{"formula": "ErCo(CN)6·4H2O", "sg": "Cmcm", "xc": "r²SCAN+rVV10", "nearest-neighbour O–H distance [Å]": 0.97, "nearest-neighbour C–N distance [Å]": 1.16, "nearest-neighbour Co–C distance [Å]": 1.86, "nearest-neighbour Er–O distance [Å]": 2.29}
{"formula": "HfCrAgS4", "sg": "P2/m", "xc": "r2SCAN", "mean net atomic charge of Ag from Bader analysis [e]": 0.53, "mean net atomic charge of Cr from Bader analysis [e]": 1.41, "mean net atomic charge of Hf from Bader analysis [e]": 2.24, "mean net atomic charge of S from Bader analysis [e]": -1.04}
{"formula": "Co12YB6", "sg": "R-3m", "xc": "r2SCAN", "plasma frequency ω_p [eV]": 2.76, "root-mean-square Fermi velocity [×10⁵ m/s]": 2.19, "ρ_0 × λ [×10⁻¹⁶ Ω m²]": 16.9, "minimum plasma frequency [eV]": 2.44, "plasma frequency along the direction where it is highest [eV]": 2.91, "product of bulk resistivity and mean free path (ρ_0λ) along the optimal axis [×10⁻¹⁶ Ω m²]": 16.7}
{"formula": "Pd2Gd5O12", "sg": "C2/m", "xc": "r2SCAN", "site-projected magnetic moment of Pd [μ_B]": -0.09}
{"formula": "CrMnNaF6", "sg": "P321", "xc": "r²SCAN+U", "average spin moment per Mn atom including induced moments [μ_B]": 5}
{"formula": "InTa2B", "sg": "P63/mmc", "xc": "r2SCAN", "elastic stiffness constant C11 [GPa]": 307, "elastic stiffness constant C12 [GPa]": 103, "elastic stiffness constant C13 [GPa]": 105, "elastic stiffness constant C33 [GPa]": 286, "elastic stiffness constant C44 [GPa]": 121}
{"formula": "ZrCuZn", "sg": "P-6m2", "xc": "r2SCAN", "absorption cross section per particle volume (C_abs/V) for a small sphere immersed in water, 400 to 700 nm [μm²/μm³]": 15, "absorption cross section per particle volume (C_abs/V) for a small sphere immersed in water, 700 to 1350 nm [μm²/μm³]": 4.1}
{"formula": "SrCO3", "sg": "P21/m", "xc": "r2SCAN", "main component V_zz of the EFG tensor at Sr [×10²¹ V/m²]": -3.04, "Sr quadrupolar asymmetry parameter η_Q": 0.86, "magnitude of C_Q(Sr) [MHz]": 22.4, "position of the highest-frequency peak in the strontium NQR spectrum [MHz]": 3.51, "main component V_zz of the EFG tensor at C [×10²¹ V/m²]": 3.06, "C quadrupolar asymmetry parameter η_Q": 0.01, "observed": "SrCO3 (Pnma): field gradient asymmetry = 0.16 (for Sr, by nuclear magnetic resonance, on a powder), quadrupole coupling = 8.4 MHz (for Sr, for ⁸⁷Sr, by nuclear magnetic resonance, on a powder)"}
{"formula": "Ba3Sb2O", "sg": "Pbam", "xc": "r²SCAN+rVV10", "ΔE_hull [meV per atom]": 0.0, "cohesive energy [eV atom⁻¹]": 4.31, "volumetric mass density [g/cm3]": 5.55, "ΔH_f (incl. SOC) [eV atom⁻¹]": -1.789}
{"formula": "Sc4OsCd3", "sg": "P4/mmm", "xc": "r2SCAN", "real part of the relative permittivity at 633 nm": 4.1, "imaginary permittivity ε″ at 633 nm": 17}
{"formula": "CeRu2Al10", "sg": "Cmcm", "xc": "r2SCAN", "Im ε_inter at ħω = 3 eV": 20, "Im ε_inter at ħω = 5 eV": 12}
{"formula": "MgCoIn", "sg": "Pmmm", "xc": "r2SCAN", "plasma frequency ω_p [eV]": 1.06, "root-mean-square Fermi velocity [×10⁵ m/s]": 2.68, "ρ_0 × λ [×10⁻¹⁶ Ω m²]": 137, "minimum plasma frequency [eV]": 0.99, "plasma frequency along the direction where it is highest [eV]": 1.17, "product of bulk resistivity and mean free path (ρ_0λ) along the optimal axis [×10⁻¹⁶ Ω m²]": 130}
{"formula": "Ni8Y3La", "sg": "R3m", "xc": "r2SCAN", "Im ε_inter at ħω = 3 eV": 16, "Im ε_inter at ħω = 5 eV": 7.4}
{"formula": "ZnRb2SeS", "sg": "P21/m", "xc": "r²SCAN+rVV10", "electron effective mass [m0]": 0.30}
{"formula": "Ga4Ru5Ge", "sg": "P4/mmm", "xc": "r2SCAN", "Im ε_inter at ħω = 0.5 eV": 31, "Im ε_inter at ħω = 0.75 eV": 9.1, "Im ε_inter at ħω = 1 eV": 4.7, "Im ε_inter at ħω = 1.25 eV": 2.8, "Im ε_inter at ħω = 1.5 eV": 5.4, "Im ε_inter at ħω = 2 eV": 5.7}
{"formula": "CoMn2B2", "sg": "Cmmm", "xc": "r2SCAN", "remark": "metallic, and in good metals electrons carry most of the heat", "bulk modulus divided by modulus of rigidity": 1.36, "v_l [km s⁻¹]": 7.96, "v_t [km s⁻¹]": 4.85, "average sound speed v_avg [km s⁻¹]": 5.36, "T_D [K]": 762, "κ_min [W/m·K]": 2.2}